## SrMgGa4 [P-6m2], (11-20) surface, 11.0 Å film
HISS results
calculated band gap: 0.00 eV

## MoTaS2Se2, ultrathin sheet
DFT (PBEsol) results
remark: doubtful
vacuum work function: 5.83 eV

## orthorhombic Nb-W-Mo compound NbW6Mo5 [Immm, no. 71]
HISS results
calculated band gap: 0.00 eV

## monoclinic Hf-Nb-Sn compound HfNb2Sn(100) surface [P21/m, no. 11], slab thickness = 8.5 Å
HSE06 hybrid DFT results
calculated band gap: 0.00 eV

## tetragonal tungstic oxide [P4/nmm, no. 129], hafnium incorporated on the tungsten sublattice, on 1 of 8 sublattice sites
r2SCAN meta-GGA results
lattice parameter along the a axis: 5.383 Å
cell length c: 3.938 Å
average bond length at the dopant site (5 nearest neighbors): 2.021 Å
atomic volume change ΔΩ/Ω0: 2.337 %

## tetragonal calcium copper zinc germanide Ca2Cu4ZnGe3 [P-4m2, no. 115], neutral zinc on the copper site (site 2 of 3), vs. pure elements, 30 atoms/cell
MS-B86bl results
remark: doubtful: it includes the strain energy of another functional's geometry
formation energy: 0.01 eV

## rhombohedral Mg2BaP2O8 [R-3, no. 148], arsenic incorporated on the phosphorus sublattice, 25% As-doped
evGW0@r²SCAN results
calculated widest band gap in the vicinity of the Fermi level: 8.290 eV
calculated HOMO-LUMO energy gap ΔEHL: 8.290 eV

## cubic lanthanum iron copper oxide LaFe4Cu3O12 [Im-3, no. 204], neutral copper vacancy, cell size N_atoms = 40
DFT (PBEsol) results
density of states within about 0.4 eV of the Fermi energy: 0.528 states/eV per atom
degree of spin polarisation around EF: -16.83 %
total spin magnetic moment of the cell: 20.71 μ_B
maximum local spin moment: 2.178 μ_B

## monoclinic titanium vanadium carbide Ti2V2C3 [C2/m, no. 12]
SG4 results
density of states within about 0.4 eV of the Fermi energy: 0.439 states/eV per atom

## monoclinic La-Ru-Ir-Pt compound La8RuIrPt2 [P2/m, no. 10], neutral iridium on the platinum site, cell size N_atoms = 24
HSE06 hybrid DFT results
density of states within about 0.4 eV of the Fermi energy: 0.753 states/eV per atom

## InGa3PAs3 [P1], (010) surface, 8.1 Å film
DFT (PBEsol) results
E_vac − E_VBM: 5.04 eV

## tetragonal Mg-La-Ag compound Mg8LaAg4 [I4/mmm, no. 139]
PBEsol+D3(BJ) results
density of states within about 0.4 eV of the Fermi energy: 0.525 states/eV per atom

## tetragonal tin(II) sulfide(100) surface [P4/nmm, no. 129], slab thickness = 10.4 Å
DFT-LDA results
electron affinity: 4.10 eV
experiment: SnS (orthorhombic (GeS-type, Pnma)): electron affinity 3.78 eV ((100) face, photoemission plus optical absorption)

## rhombohedral MoGeO2 [R-3m, no. 166]
DFT (PBEsol) results
lowest zone-center optical phonon frequency (negative if imaginary): 75.74 cm^-1

## Zr4NbPd3, (110) film, about 7 Å thick, with Ag for the outermost Pd
r2SCAN meta-GGA results
vacuum work function: 4.23 eV

## SrMnSi [P4/nmm], (100) surface, 3.9 Å film
HSE06 hybrid DFT results
remark: doubtful: it includes the strain energy of another functional's geometry
specific surface energy: 0.95 J/m2